How well do first-principles methods describe C6H5N2Cl (P-1)?

### Volume
| source | value | notes |
|---|---|---|
| r2SCAN+rVV10 | 11.18 Å³/atom | calculated |
| rVV10 | 11.32 Å³/atom | calculated |
| LDA | 10.49 Å³/atom | calculated |
| r2SCAN+D3(BJ)-ATM | 11.4 Å³/atom | calculated |
| PET-MAD-S 1.6+D3(BJ) (machine-learned potential) | 11.44 Å³/atom | calculated |
| PET-OMat-S+D3(BJ) (machine-learned potential) | 11.49 Å³/atom | calculated |
| HSE06+D3 | 11.66 Å³/atom | calculated |
| r2SCAN+D4 | 11.42 Å³/atom | calculated |
| r2SCAN+D3(BJ) | 11.3 Å³/atom | calculated |
| experiment | 12.61 Å³/atom | 123 K, diffraction |